First-principles data

## ZnAl4ON4 (space group R3m)
r2SCAN results
density: 3.83 g/cm³
energy above competing phases: 23 meV/atom
cohesive energy: 5.42 eV/atom

## Ni2MgSb (space group No. 225)
r2SCAN, at 300 K with vibrations results
volume at 300 K with vibrations by r2SCAN: 14.58 Å³ per atom
experiment: volume = 13.84 Å³/atom (diffraction)